Simulation summary

formula, space group, theory, result, experiment
ordered MgSe0.5S0.5, P-4m2, HSE06, "calculated smallest direct band-gap energy Eg,dir 3.83 eV; bandgap calculated with spin–orbit coupling (SOC) 3.72 eV", -
Ba2ScInO5, Ima2, r2SCAN, "calculated smallest direct band-gap energy Eg,dir 2.22 eV", -
SrZrGe2O7, P21/c, HSE06, "calculated smallest direct band-gap energy Eg,dir 5.78 eV; bandgap calculated with spin–orbit coupling (SOC) 5.78 eV; ρ_calc 4.60 g/cc; energy relative to competing phases -1 meV per atom", -
Pd3GeP16F48, R3m, HSE06, "calculated smallest direct band-gap energy Eg,dir 1.96 eV; bandgap calculated with spin–orbit coupling (SOC) 1.80 eV", -
aluminum antimonide, -, HSE06, "calculated smallest direct band-gap energy Eg,dir 2.24 eV; bandgap calculated with spin–orbit coupling (SOC) 1.55 eV", "smallest direct gap 2.3 eV, band gap 1.6 eV (zincblende, 0 K)"
Cs4IrO4, C2/m, HSE06, "calculated smallest direct band-gap energy Eg,dir 2.33 eV; bandgap calculated with spin–orbit coupling (SOC) 2.18 eV", -
KIn(CN)4, I41/a, HSE06, "calculated smallest direct band-gap energy Eg,dir 7.67 eV; bandgap calculated with spin–orbit coupling (SOC) 7.56 eV", -
BaGdCl5, C2/c, HSE06, "calculated smallest direct band-gap energy Eg,dir 5.23 eV; bandgap calculated with spin–orbit coupling (SOC) 5.05 eV", -